SrSnAs in P4/nmm | r²SCAN+rVV10 | real permittivity ε′ at 633 nm 5.2 | ε2 at 633 nm 10
C6H6N2O8U in Pc | r²SCAN+rVV10 | elastic modulus c46 1.2 GPa
VMnRu2 in P4/mmm | r2SCAN meta-GGA | cell volume per atom 13 A^3/atom
LaRuGa in Pnma | r2SCAN meta-GGA | average Bader charge of La 1.27 e | average Bader charge of Ru -1.17 e | average Bader charge of Ga -0.10 e
defect chalcopyrite CdGa2Se4 in I-4 | r²SCAN+rVV10 | dE_g/dP 50.4 meV/GPa | calculated band-gap deformation potential dE_g/d ln V -2.08 eV | calculated derivative of the smallest direct gap with respect to ln V -2.08 eV | modulus of hydrostatic compression 41.1 GPa; vs experimental value: bulk modulus = 41.5 GPa (experimental value quoted from Grzechnik et al.)
Mn2Ni2IrPtAl2 in P-4m2 | r2SCAN meta-GGA | CIE 1976 lightness 74 | CIELAB a* (+ red, − green) 3 | b* coordinate in CIELAB colour space 4 | chroma C* 5
Ba2PtAg in P21/m | r2SCAN meta-GGA | real permittivity ε′ at 633 nm -0.13 | ε2 at 633 nm 12
KAl2Br7 in P21/c | r²SCAN+rVV10 | shear modulus 4.7 GPa | Young's modulus 12.3 GPa | Poisson's ratio 0.31 | crystallographic density Dx 3.27 g/cm³ | modulus of hydrostatic compression 10.4 GPa | universal elastic anisotropy index 0.97
Sr2CaGe2 in P4/mbm | r2SCAN meta-GGA | fractional change in magnetic moment per fractional change in volume 0.16 | modulus of hydrostatic compression 37.4 GPa
AgInTe2 in Pna21 | r²SCAN+rVV10 | bulk modulus B0 44 GPa; vs experimental value: AgInTe2 (I-42d): bulk modulus = 34.01 GPa (powder)
Sc3GeS2 in P-3m1 | r2SCAN meta-GGA | elastic modulus c11 162 GPa | elastic modulus c12 47.9 GPa | elastic modulus c13 58.6 GPa | elastic modulus c33 153 GPa | elastic modulus c44 74.0 GPa | elastic modulus c14 16.5 GPa
Zr4Cu3Ga in Pmm2 | r2SCAN meta-GGA | mean atoms-in-molecules (AIM) basin volume for Zr 16.5 Å3 | mean atoms-in-molecules (AIM) basin volume for Cu 18.8 Å3 | mean atoms-in-molecules (AIM) basin volume for Ga 20.7 Å3